DFT (r2SCAN) predicts that B1 CeS has a volume of 24.5 A^3/atom. In experiments on CeS (Fm-3m), the volume is 24.11 Å³/atom (diffraction).

revPBE+D3 gives NaO6Si2V pyroxene a volume of 10.7 A^3/atom. In the lab, NaO6Si2V (C2/c) shows a volume of 10.67 Å³/atom (296 K, diffraction).